Computed values

Compound & Symmetry & Case & Method & Cell volume per atom [A^3/atom] & measured \\
\hline
Ca2Co3O8 & P-1 & - & r2SCAN+U & 11 & - \\
thallium tin sulfide Tl2Sn2S5 & C2/c & - & r²SCAN & 27 & volume 25.97 Å³/atom (diffraction) \\
PNH3Cl3 & P21/m & no spin & r2SCAN+D4 & 16 & - \\
strontium yttrium vanadium oxide Sr3YV2O8 & Cm & - & r²SCAN & 13 & - \\
tantalum vanadium carbide Ta4VC5 & C2/m & no spin & r2SCAN+rVV10 & 11 & - \\
rubidium manganese oxide RbMnO2 & I-42d & - & GGA-PBE & 17 & - \\
copper manganese oxide Cu3MnO4 & C2/m & - & r2SCAN+U & 11 & - \\
ZrCoAl & Cmcm & - & r²SCAN & 16 & - \\